{"formula": "ZnMgRu₂Cr", "sg": "Pmmn", "xc": "optB88-vdW", "density of states within about 0.4 eV of the Fermi level [states/eV per atom]": 0.797}
{"formula": "Ga₂In₄Sb₃As₃", "sg": "P4̄m2", "xc": "PBEsol", "shear modulus (Hill average) [GPa]": 25.05, "Young's modulus (Hill average) [GPa]": 64.60, "elastic constant C11 [GPa]": 87.49, "elastic constant C12 [GPa]": 25.77, "elastic constant C13 [GPa]": 39.64, "elastic constant C33 [GPa]": 75.66}
{"formula": "C₄H₅IN₂O", "sg": "P1̄", "case": "-4.5% biaxial strain parallel to (010)", "xc": "N12", "calculated band gap [eV]": 3.4}
{"formula": "IrRu₇W₂", "sg": "P3m1", "xc": "LDA", "density of states within about 0.2 eV of the Fermi level [states/eV per atom]": 0.836}
{"formula": "C2H6Zn", "sg": "P21/c", "xc": "evGW@r2SCAN", "calculated band gap [eV]": 7.6}
{"formula": "Fe7Ni", "sg": "P2/m", "xc": "HSE06", "remark": "doubtful: it includes the strain energy of another functional's geometry", "energy of formation [eV per atom]": 0.0}
{"formula": "Cr₂ScGe₂", "sg": "I4/mmm", "case": "-1.5% biaxial strain parallel to (001)", "xc": "HSE06", "calculated band gap [eV]": 0.0}
{"formula": "Al₃GaAs₂P₂", "sg": "Pm", "xc": "LAK", "volume [Å³ per atom]": 22}
{"formula": "WOBr4", "sg": "I4", "case": "-2.25% biaxial strain in the (001) plane", "xc": "r2SCAN+rVV10", "volume [Å³ per atom]": 25}
{"formula": "Ni₃PtSi₂", "sg": "P6̄m2", "case": "pressure: 1.5 GPa", "xc": "WC", "volume [Å³ per atom]": 12}
{"formula": "SnHgGePAs", "sg": "Pm", "xc": "HSE06", "energy of formation [eV per atom]": 0.0}
{"formula": "kesterite-type CZTSe", "case": "ε = -3% along [100], all other strain components zero", "xc": "HSE06", "calculated smallest direct gap [eV]": 0.824, "experiment": "unstrained Cu2ZnSnSe4 (I-4): band gap = 1.05 eV (single crystal, electrolyte electroreflectance)"}
{"formula": "In₂CuAgS₄", "sg": "Ama2", "xc": "PBEsol", "volume [Å³ per atom]": 22}
{"formula": "Sc3RhCo2", "sg": "I4/mmm", "case": "at 3 GPa", "xc": "r2SCAN", "volume [Å³ per atom]": 16}
{"formula": "RhIrFe₄Si₂", "sg": "P4̄m2", "xc": "PET-OMat-S (machine-learned potential)", "lowest optical phonon at the zone centre (negative if imaginary) [cm⁻¹]": 104.4}
{"formula": "Chevrel-phase Mo₆NpSe₈", "case": "+1% biaxial strain parallel to (0001)", "xc": "PBEsol", "volume [Å³ per atom]": 20}
{"formula": "SnGe₁₁", "sg": "C222", "xc": "PET-OMat-S (machine-learned potential)", "lowest optical phonon at the zone centre (negative if imaginary) [cm⁻¹]": 58.26}
{"formula": "Al₂In", "sg": "P3̄m1", "case": "-3% biaxial strain parallel to (0001)", "xc": "PBEsol", "remark": "without LO-TO splitting", "top optical phonon [cm⁻¹]": 253}
{"formula": "Au₂Ba", "sg": "P6/mmm", "xc": "PBEsol", "remark": "doubtful", "mean distance to the nearest neighbour [Å]": 2.985, "mean distance from the Au site to its 3 nearest neighbours [Å]": 2.755}
{"formula": "Ru₃Ba₂O₈", "sg": "C2/m", "xc": "HSE06", "calculated band gap [eV]": 0.0}
{"formula": "MgHg2S3", "sg": "Cc", "xc": "HSE06", "onset of strong absorption (10 per μm) [eV]": 3.090, "reflectance at 589 nm [%]": 18.96, "refractive index at 589 nm": 2.505, "extinction coefficient at 589 nm": 0.280, "refractive index at 193 nm": 2.279, "extinction coefficient at 193 nm": 0.977}
{"formula": "NiOBr", "sg": "Pmmn", "xc": "r2SCAN+rVV10", "net moment [μB per atom]": 0.3}
{"formula": "D019 Co₃Mo", "case": "-0.5% biaxial strain parallel to (0001)", "xc": "PBEsol", "volume [Å³ per atom]": 11, "experiment": "unstrained Co3Mo (P63/mmc): volume = 11.69 Å³/atom (diffraction)"}
{"formula": "CaZn2O3", "sg": "Immm", "xc": "PBEsol", "bulk modulus [GPa]": 135}
{"formula": "SnKCsF₆", "sg": "P312", "xc": "PBEsol", "energy of formation [eV per atom]": -2.8}
{"formula": "Nb₂SSeTe₂", "sg": "P3m1", "xc": "r2SCAN+rVV10", "density [g/cm³]": 6.287, "mean distance to the nearest neighbour [Å]": 2.626, "lattice constant a [Å]": 3.547, "lattice constant c [Å]": 26.76, "mean distance from the Nb site to its 6 nearest neighbours [Å]": 2.672}
{"formula": "hexagonal zinc telluride", "sg": "P6₃mc", "xc": "N12", "calculated smallest direct gap [eV]": 1.325, "experiment": "ZnTe (P63mc): band gap = 2.3 eV (nanostructure, micro-photoluminescence of single nanowires at room temperature)"}
{"formula": "Ru₂NbTa₃", "sg": "P1", "xc": "r2SCAN+SOC", "remark": "doubtful: it includes the strain energy of another functional's geometry", "energy relative to the Amm2 order [meV/atom]": -1.020}
{"formula": "MoLi₃O₃H₃", "sg": "R3", "xc": "vdW-DF", "volume [Å³ per atom]": 11}
{"formula": "HgN₆", "sg": "P2₁/c", "xc": "rev-vdW-DF2", "calculated band gap [eV]": 2.2}
{"formula": "PbN₃I", "sg": "P2₁/m", "xc": "LAK", "onset of strong absorption (10 per μm) [eV]": 3.037, "reflectance at 589 nm [%]": 21.18, "refractive index at 589 nm": 2.705, "extinction coefficient at 589 nm": 0.000, "refractive index at 193 nm": 1.476, "extinction coefficient at 193 nm": 1.490}
{"formula": "orthorhombic Sr2Ge", "sg": "Pnma", "case": "on the lattice of Sr2Si", "xc": "MS2", "calculated band gap [eV]": 0.6}